First-principles data

Bi4InBa2 (space group I4/mmm)
functional: r²SCAN+rVV10
volume: 36.4 Å³/atom

Cs2Cu2P6O18·8H2O (space group P-1)
functional: r²SCAN+U
volume: 11.5 Å³/atom
observed: volume 11.66 Å³/atom (diffraction)

CoFe2B2 (space group P4/mbm)
functional: DFT-r2SCAN
volume: 8.7 Å³/atom

GaAuLa (space group Imm2)
functional: DFT-r2SCAN
volume: 23.2 Å³/atom

Sr2Li2AsP (space group P-6m2)
functional: DFT-r2SCAN
volume: 23.0 Å³/atom

V2Ac3LiO9 (space group C2)
functional: r²SCAN+U
volume: 12.2 Å³/atom

K2Li3FeO4 (space group P21/c)
functional: r²SCAN+U
volume: 12.4 Å³/atom

HfZrB4 (space group P6/mmm)
functional: DFT-r2SCAN
volume: 10.1 Å³/atom

AuHgKSe2 (space group P2/c)
functional: r²SCAN+rVV10
volume: 28.2 Å³/atom

Hf3Rh4Al8 (space group Fm-3m)
functional: DFT-r2SCAN
volume: 15.6 Å³/atom

GaPtRhBa2 (space group P4/nmm)
functional: DFT-r2SCAN
volume: 29.5 Å³/atom

La2Pd4Ga3Sb (space group P-4m2)
functional: DFT-r2SCAN
volume: 20.5 Å³/atom